DFT results

CaLaRu2Sn2 in P4mm, under biaxial strain of +4.5% in the (001) plane by hybrid DFT (HSE06) -> V/N 26.0 Å³/atom
HfRuIrAl in F-43m by HSEsol -> V/N 14.8 Å³/atom
Ta3Ti2W in Cmmm by PET-MAD-S 1.6 (machine-learned potential) -> V/N 17.4 Å³/atom
Zr2VN3 in C2/m by HISS -> V/N 11.3 Å³/atom
CoPtSi2 in Pmc21 by AM05 -> V/N 13.0 Å³/atom
In3Al2N4As in R3m, under biaxial strain of -3% in the (10-10) plane by DFT-PBEsol -> V/N 15.1 Å³/atom
ε-InSe in P-6m2 by PET-OMAD-S+D3(BJ) (machine-learned potential) -> V/N 27.3 Å³/atom
high-temperature hexagonal BaAl2O4, uniaxial strain ε = +0.75% along [1-100] by DFT-PBEsol -> V/N 14.8 Å³/atom [measured: unstrained BaAl2O4 (P6322): volume = 14.82 Å³/atom (diffraction)]
SnSi3 in Pmma, -1% uniaxial strain along [001] by DFT (r2SCAN) -> V/N 23.2 Å³/atom
full-Heusler MnCo2Ge by MACE-MPA-0 (machine-learned potential) -> V/N 11.8 Å³/atom
MgLa2HfO6 in R-3 by PET-OMAD-S (machine-learned potential) -> V/N 13.2 Å³/atom
CaIn2TiO6 in R3, under 3 GPa by MACE-MPA-0+D3(BJ) (machine-learned potential) -> V/N 12.4 Å³/atom
FeGaO3 in P63/mmc by hybrid DFT (HSE06) (remark: not the ground state) -> V/N 10.4 Å³/atom
Zr4ZnGa in I422 by PET-OMAD-S (machine-learned potential) (remark: doubtful: it relaxed to a cell whose proportions differ from the given one's by over 8%) -> V/N 19.5 Å³/atom
NaPSe2 in R-3m by PET-OMat-S (machine-learned potential) -> V/N 22.1 Å³/atom
BaSrIn in F-43m by HISS -> V/N 48.4 Å³/atom